Q: What does HSE06 give for monoclinic Rb4U3O8(AsO4)2 (No. 11)?
A: The calculated E_g is 4.04 eV.

Q: What does HSE06 give for CoC4H2O4·3H2O (Cc)?
A: The calculated E_g is 4.02 eV.

Q: What does HSE06 give for LaNb7O12 (P21/c)?
A: The calculated E_g is 1.21 eV.

Q: What does r2SCAN give for Y2Ir2Ge (Immm)?
A: The calculated E_g is 0.00 eV.

Q: What does HSE06 give for spinel MnRh2O4?
A: The calculated E_g is 2.76 eV.

Q: What does an optimally tuned hybrid with spin-orbit coupling give for cubic Cs2TlAgF6 (No. 225)?
A: The calculated E_g is 4.11 eV.

Q: What does DD-RSH-CAM with spin-orbit coupling give for orthorhombic MgSiAsP (No. 24)?
A: The calculated E_g is 2.00 eV.

Task: estimate the r²SCAN+rVV10 result for Cs2PdAs2 (Cmcm).
Answer: calculated E_g 0.98 eV

Q: What does HSE06 give for orthorhombic K2Na(O2)2 (No. 72)?
A: The calculated E_g is 0.36 eV.

Q: What does HSE06 give for tetragonal CuMgInTe3 (No. 122)?
A: The calculated E_g is 1.49 eV.

Q: What does r2SCAN give for tetragonal Ti3Pd5 (No. 123)?
A: The calculated E_g is 0.00 eV.

Q: What does DD-RSH-CAM with spin-orbit coupling give for tetragonal CuAl3As2Se2 (No. 115)?
A: The calculated E_g is 2.36 eV.

Q: What does HSE06 give for chalcopyrite ZnGeAs2 (No. 122)?
A: The calculated E_g is 1.04 eV.
In the lab, ZnGeAs2 (I-42d) shows a band gap of 1.15 eV (chalcopyrite, at Γ).

Q: What does r2SCAN give for In2CrS4 (Imma)?
A: The calculated E_g is 0.00 eV.

Task: estimate the HSE06 result for Sr6P3N (Ia-3).
Answer: calculated E_g 1.52 eV

Task: estimate the HSE06 result for KSbTeO6 (Imma).
Answer: calculated E_g 2.90 eV

Task: estimate the HSE06 result for orthorhombic SiS (No. 62).
Answer: calculated E_g 0.27 eV

Q: What does HSE06 give for Mg2PN3 (Cmc21)?
A: The calculated E_g is 5.11 eV.
As measured, Mg2PN3 (Cmc21) has a band gap of 5.0 eV (powder, diffuse reflectance).

Q: What does HSE06 give for Ba3Y2O6 (I4/mmm)?
A: The calculated E_g is 3.99 eV.

Q: What does HSE06 give for orthorhombic LaBO3 (No. 62)?
A: The calculated E_g is 6.67 eV.

Task: estimate the HSE06 result for monoclinic Li6NBr3 (No. 14).
Answer: calculated E_g 3.48 eV

Q: What does HSE06 give for LiUO3 (R3c)?
A: The calculated E_g is 3.72 eV.

Task: estimate the HSE06 result for rhombohedral ZnCoFe4O8 (No. 160).
Answer: calculated E_g 2.08 eV
In experiments on ZnCoFe4O8 (alloy, Fd-3m), the band gap is 1.31 eV (diffuse reflectance).

Task: estimate the HSE06 with spin-orbit coupling result for trigonal K2SnAs2Se6 (No. 147).
Answer: calculated E_g 1.34 eV

Task: estimate the HSE06 result for tetragonal Li5PS (No. 123).
Answer: calculated E_g 2.09 eV

Q: What does r2SCAN give for orthorhombic AgCu2PS4 (No. 31)?
A: The calculated E_g is 1.52 eV.

Task: estimate the r2SCAN result for trigonal MnCoCuGe2 (No. 156).
Answer: calculated E_g 0.00 eV

Q: What does r2SCAN give for cubic AlCr2S4 (No. 227)?
A: The calculated E_g is 0.00 eV.

Q: What does HSE06 give for half-Heusler ZrPtSn?
A: The calculated E_g is 1.32 eV.

Task: estimate the HSE06 result for rhombohedral CdCl2 (No. 166).
Answer: calculated E_g 4.85 eV
Experiment gives CdCl2 (R-3m) a band gap of 6.4 eV (single crystal, near-normal-incidence reflectance).

Q: What does HSE06 give for tetragonal MgGaAlSe4 (No. 82)?
A: The calculated E_g is 3.27 eV.

Q: What does HSE06 give for cubic Cs2KAsBr6 (No. 225)?
A: The calculated E_g is 3.67 eV.